In experiments on Cr3C2 (Pnma), the shear modulus is 182 GPa (polycrystal, ultrasonic interferometry) and the Young's modulus is 400 GPa (orthorhombic, approximate value). r2SCAN gives trichromium dicarbide (Cr3C2) [Pnma, no. 62] a G-modulus of 165.6 GPa and a Young's modulus of 402 GPa.
r2SCAN gives Fe6InSn [P-6m2, no. 187] a G-modulus of 47 GPa and a Young's modulus of 124 GPa.
r2SCAN gives Ruddlesden-Popper Sr2ZrO4 a G-modulus of 73 GPa and a Young's modulus of 184 GPa.
r²SCAN+rVV10 predicts that Pd3Hg5Te [I-4m2, no. 119] has a G-modulus of 20.8 GPa and a Young's modulus of 57.8 GPa.
r2SCAN predicts that W2MoSi3 [P4/nmm] has a G-modulus of 173.2 GPa and a Young's modulus of 422 GPa.
r²SCAN+U+rVV10 gives CuFeRh2O5 [P-6m2, no. 187] a G-modulus of 54 GPa and a Young's modulus of 149 GPa.
r²SCAN+U predicts that LuCuO3 [Pnma, no. 62] has a G-modulus of 88 GPa and a Young's modulus of 231 GPa.
PBEsol gives SrCoN [Pbcm] a G-modulus of 37 GPa and a Young's modulus of 93 GPa.
r2SCAN gives Ba2MoN3 [Cmce] a G-modulus of 33 GPa and a Young's modulus of 85 GPa.
r2SCAN gives BeB2C2 [Pmmn] a G-modulus of 163 GPa and a Young's modulus of 386 GPa.
r2SCAN predicts that V7Mn8Si [R-3m, no. 166] has a G-modulus of 85 GPa and a Young's modulus of 199 GPa.
r²SCAN+U predicts that Ca2VO3 [P-3m1, no. 164] has a G-modulus of 93 GPa and a Young's modulus of 227 GPa.
r2SCAN predicts that KGd4H3Br8 [P-6m2, no. 187] has a G-modulus of 12 GPa and a Young's modulus of 28 GPa.
r²SCAN+rVV10 predicts that HgAs2 [P-3m1, no. 164] has a G-modulus of 12 GPa and a Young's modulus of 31 GPa.
r2SCAN predicts that Mn3IrCu2 [C2/m, no. 12] has a G-modulus of 71 GPa and a Young's modulus of 183 GPa.
r²SCAN+U+rVV10 gives K4Mg2OsTaO6F6 [I4/mmm, no. 139] a G-modulus of 85 GPa and a Young's modulus of 209 GPa.